{"compound": "Al5Cu3", "space_group": "Pmm2", "system": "ε_[001] = -1.5%, uniaxial", "method": "DFT-PBE", "volume [A^3/atom]": 14.4}
{"compound": "NbZr9", "space_group": "P-6m2", "system": "pressure: 10 GPa", "method": "PET-OMat-S (machine-learned potential)", "volume [A^3/atom]": 20.8}
{"compound": "Al3As2Sb", "space_group": "P3m1", "method": "RPBE", "volume [A^3/atom]": 26.5}
{"compound": "zirconium monosilicide", "space_group": "Cmmm", "system": "input structure: Cmmm, No. 65", "method": "rSCAN", "volume [A^3/atom]": 18.2, "observed": "ZrSi (Cmcm): volume 17.49 Å³/atom (diffraction)"}
{"compound": "MgZn4O5", "space_group": "Cm", "system": "+1% biaxial strain in the (100) plane", "method": "rigid-ion Morse (force field)", "volume [A^3/atom]": 11.8}
{"compound": "barium manganese arsenide", "space_group": "I4/mmm", "system": "AFM, alternating (100) planes", "method": "DFT-PBE", "volume [A^3/atom]": 22.5}
{"compound": "InCo2ZrSc", "space_group": "Cmmm", "system": "pressure: 5 GPa", "method": "PET-OMat-S (machine-learned potential)", "volume [A^3/atom]": 16.4}
{"compound": "Cr2PI", "space_group": "Pmn21", "system": "ε_[001] = +2%, uniaxial", "method": "DFT-PBE", "volume [A^3/atom]": 20.1}